ZrTaSe3 (P6322)
functional: PBE
average volume per atom: 22.3 Å3/atom

Be₂CuB (Fm3̄m)
functional: r2SCANh
enthalpy of formation: 0.33 eV/atom

Ni₂SrF₆ (I4̄2m)
functional: r2SCAN
enthalpy of formation: -2.87 eV/atom

TiNi₂Ag₂O₅ (Pm)
functional: r2SCAN+U
energy change from FM to the most stable non-FM ordering: -11 meV per magnetic atom

α-quartz-type BeF₂
functional: HSE06
calculated direct gap E_g^dir: 11.05 eV

NiNbB (Cmcm)
functional: r2SCAN
average volume per atom: 11.1 Å3/atom
experimental value: volume 11.41 Å³/atom (diffraction)

NpCrBa₂O₆ (P4/mbm)
functional: r2SCAN
enthalpy of formation: -3.06 eV/atom

CuPd₂Li (P4/mmm)
functional: r2SCAN
average volume per atom: 13.1 Å3/atom